Calculated properties

crystal	space group	case	method	remark	result	measured
MgGe3S2Se2	R-3m	-	SOGGA	-	mean atomic volume 19.7 A^3/atom	-
Pd4Au	C2/m, #12	-	r²SCAN	-	D_calc 13.39 g/cm^3; mean nearest-neighbour distance 2.767 Å; cell length a 4.841 Å; lattice parameter b 2.795 Å; length of lattice vector c 11.53 Å; β (conventional cell) 98.02 °	-
Mg2Pb2Se3Te	Cm	-	GGA-PBEsol	-	calculated smallest direct gap 1.335 eV	-
TiVS3Se	Cm, #8	-	HSE	-	calculated band gap 0.00 eV	-
BiRhI6	C2, #5	under uniaxial strain of -1.5% in the [100] direction	HSE06+D3(BJ)	-	minimum optical phonon frequency ω_min at the Γ point (imaginary modes negative) 22.01 cm-1	-
ScAsS	P4/nmm, #129	-	DFT-LDA	doubtful	minimum optical phonon frequency ω_min at the Γ point (imaginary modes negative) -109.5 cm-1	-
SnGe2S6	Fdd2, #43	-	GGA-PBEsol	-	static k value 8.0	-
PdPt2Sb2	R-3m, #166	-	HISS	without LO-TO splitting	highest optical phonon frequency at Γ 189 cm-1	-
Cd4Hg2Se2TeS3	C2	at 2 GPa	GGA-PBEsol	-	minimum optical phonon frequency ω_min at the Γ point (imaginary modes negative) 14.57 cm-1	-
RhAg4	I4/m	-1.2% uniaxial strain along [001]	BLYP	-	mean atomic volume 18.3 A^3/atom	-
Hf3N4	Fd-3m	-	HSE	-	calculated band gap 1.93 eV	Hf3N4 (I-43d): band gap = 2.05 eV (soft X-ray absorption and emission spectroscopy)
Ba2GaAl	R3m, #160	-	HSE06+D3(BJ)	-	mean atomic volume 38.1 A^3/atom	-
In3Al3P5Bi	Cm, #8	-	HSE	-	mean atomic volume 24.7 A^3/atom	-
K2SiN2	I4/mmm, #139	-	rMS-RPBEl	-	mean atomic volume 23.9 A^3/atom	-
LaAu2Cd2	Fmmm, #69	-	DFT-LDA	-	electronic DOS in a window of about ±0.4 eV centered on the Fermi energy 0.529 states/eV per atom	-
FrRb3TeSe	I2_12_12_1, #24	-	MS0	-	energy relative to the composition-weighted average of FrRb3Te2 and FrRb3Se2 in their P-4m2 forms 5.847 meV atom⁻¹	-
KNaTa2O6	Fm-3m, #225	-	MACE-MPA-0 (machine-learned potential)	-	formation energy per atom -2.80 eV per atom	-
V8MoWAl2	I4/mmm, #139	-	r²SCAN	-	electronic DOS in a window of about ±0.4 eV centered on the Fermi energy 0.915 states/eV per atom; highest Gamma-point phonon wavenumber of the calculated cell 370.7 cm-1; energy relative to the composition-weighted average of V4MoAl and V4WAl in their P4/mmm forms 1.067 meV atom⁻¹	-
Y4Rh3Pd	P4/mmm, #123	-	GGA-PBEsol	-	electrical resistivity at 300 K 9.7 μΩ-cm	-
BaSrCl4	P4/nmm, #129	2/2 SL	PET-MAD-S 1.6 (machine-learned potential)	-	bulk modulus 35 GPa	-
MgTa2O6	Amm2	-	MACE-MPA-0 (machine-learned potential)	-	minimum optical phonon frequency ω_min at the Γ point (imaginary modes negative) 51.49 cm-1	-
orthorhombic perovskite BaTiO3	-	+2.25% [100]/[001] shear strain	r²SCAN	-	strain energy 1.734 meV atom⁻¹; tangential stress 2.238 GPa	-
Sc2PdAg	Fm-3m, #225	-	HSE	-	formation energy per atom -0.66 eV per atom	-
BaSr3H4N4	Imm2, #44	-	GGA-PBEsol	-	bulk modulus 46 GPa	-
GaAl6Sb3As4	C2/m	-	r²SCAN	-	mean atomic volume 20.6 A^3/atom	-
HgZn3S2Se2	Amm2	-	PET-OMAD-S (machine-learned potential)	-	bulk modulus 64 GPa	-
La2NbAsO8	I-4m2	+2% biaxial strain in the (100) plane	HSE	-	calculated band gap 5.87 eV	-
SrCaCu2	Amm2, #38	-	r²SCAN	-	D_calc 4.075 g/cm^3; mean nearest-neighbour distance 2.757 Å; cell length a 4.295 Å; lattice parameter b 4.323 Å; length of lattice vector c 11.19 Å; mean radius of the first coordination shell around the copper site 2.933 Å	-
Rb2AlGaSiGe	Cm	-	r2SCAN-L	doubtful	conduction-band effective mass 0.28 mₑ	-
PtNi2Ga	I-4m2	-	DFT-LDA	-	formation energy per atom -0.39 eV per atom	-
Ag2Ir5	I4/mmm, #139	-	r²SCAN	-	D_calc 18.59 g/cm^3; mean nearest-neighbour distance 2.690 Å; cell length a 2.736 Å; length of lattice vector c 28.08 Å; mean bond length between the Ir site and its 12 nearest neighbours 2.737 Å	-
SiF3	Fm-3m, #225	-	r²SCAN	-	mean atomic volume 14.7 A^3/atom	-